Simulation summary

We ran r²SCAN+rVV10 on tetragonal As1 Sc1 Sr1 in P4/nmm and found that its magnetic moment is 0.3 μ_B/atom. When orthorhombic Cd1 O9 P2 V2 in Pnma is calculated with r²SCAN+U, the cell volume per atom is 12 Å^3/atom. In experiments on it, the volume is 11.70 Å³/atom (diffraction). When monoclinic Cr2 Mn1 Se4 in C2/m is calculated with r²SCAN, the electron effective mass at 18° from the normal to the ab plane is 1.9 m_e, the effective electron mass in the b direction is 2.0 m_e and the electron effective mass along a direction 18° from [100] is 2.3 m_e. We ran r²SCAN on triclinic Ca1 Cu6 La4 S10 in P-1 and found that its stiffness coefficient c44 is 42.8 GPa, its stiffness coefficient c55 is 36.6 GPa, its stiffness coefficient c66 is 47.1 GPa, its stiffness coefficient c14 is -3.0 GPa, its stiffness coefficient c15 is 0.8 GPa and its stiffness coefficient c16 is 1.6 GPa. When BiPt2O4 in I41/a is calculated with HSE06, the calculated Eg^SOC is 0.00 eV. When tetragonal Fe1 Nb2 V1 in P4/mmm is calculated with r²SCAN, the optical absorption per unit volume of a small spherical particle in water between 400 and 700 nm is 11 μm²/μm³ and the optical absorption per unit volume of a small spherical particle in water between 700 and 1350 nm is 4.0 μm²/μm³. When tetragonal Nb2 Rh3 Ta1 in P4/mmm is calculated with r²SCAN, the minimum tantalum–rhodium bond distance d_min is 2.76 Å and the minimum niobium–rhodium bond distance d_min is 2.78 Å. When rhombohedral Al7 Cu2 Hf3 in R-3m is calculated with r²SCAN, the Hf 5d partial density of states at the Fermi level per eV per Hf atom is 0.87, the Cu 3d partial density of states at the Fermi level per eV per Cu atom is 0.093 and the Al 3p partial density of states at the Fermi level per eV per Al atom is 0.11.